| compound | space group | system | observed | theory | calculated band gap [eV] |
|---|---|---|---|---|---|
| TaNbO2Br4I2 | Cm | +1.6% uniaxial strain along [001], other dimensions held | - | HSE06+D3(BJ) | 1.74 |
| B20 RuGe | P213 | - | band gap 0.15 eV (B20 cubic, ceramic, electrical resistivity) | HSE06 hybrid DFT | 0.65 |
| tetragonal Tl2ZnGeS4 | I-42m | - | - | GW (G₀W₀@HSE06) | 1.78 |
| orthorhombic YTaO4 | Pnc2 | cell parameters taken from ScTaO4 | unstrained YTaO4 (phase not stated): optical gap 5.2 eV (luminescence excitation spectrum) | EV93 | 3.90 |
| orthorhombic Hf2ZrGa3 | Cmmm | +0.75% equibiaxial strain in (001) | - | HISS | 0.00 |
| tetragonal Cu2GaBTe4 | I-4 | - | - | HSE06 hybrid DFT | 1.56 |
| CdTe | - | uniaxial strain ε = -1.6% along [110] | unstrained CdTe (F-43m): band gap 1.5 eV (bulk) | LDA (VWN) | 0.35 |
| tetragonal WPd3In2 | P4/mmm | - | - | HSE06 hybrid DFT | 0.00 |
| hexagonal ZrCdCu | P-6m2 | - | - | HSE06 hybrid DFT | 0.00 |
| tetragonal ordered Pd4Te0.5S0.5 | P-4 | -2.4% (001) biaxial strain, out-of-plane dimension fixed | - | r2SCAN+SOC | 0.00 |
| 1T-HfSe2 | P-3m1 | uniaxial strain ε = +1.6% along [1-100] | HfSe2 (P-3m1): band gap 1.13 eV (n-type) | rev-vdW-DF2 | 0.47 |
| half-Heusler ScNiBi | F-43m | - | - | HSE06 hybrid DFT | 0.26 |
| rhombohedral Ti2WC2 | R3m | - | - | OFR2 | 0.00 |
| tetragonal CdZn2S3 | I-4m2 | - | - | HSE03 | 2.63 |
| CsCl-type PdIn | - | - | band gap 0 eV (B2, a metal, no gap) | AM05 | 0.00 |
| trigonal Ca2In2Se5 | P-3m1 | - | - | evGW@r2SCAN | 1.65 |